Crystal  Space group  Theory  Remark  Result  measured
alpha-Mn2O3  #61  BLYP  -  average volume per atom 10.9 Å³ per atom  volume = 10.43 Å³/atom (diffraction)
beta-Ge3N4  -  revPBE+D3  -  average volume per atom 12.5 Å³ per atom  -
cubic SrF2  -  HSE06+D3  of the electrons alone, at long wavelengths  refr. index 1.45; double refraction 0.000  refractive index = 1.442 (at 589 nm, 298 K)
ZrCl4  P2/c  revPBE  it relaxed far from the starting structure  unit cell dimension a 8.006 Å; unit-cell edge length b 9.590 Å; unit cell dimension c 6.471 Å; interaxial angle β 100.16 degrees  a = 6.361, b = 7.407, c = 6.256 Å (X-ray diffraction, on the paper's own axes)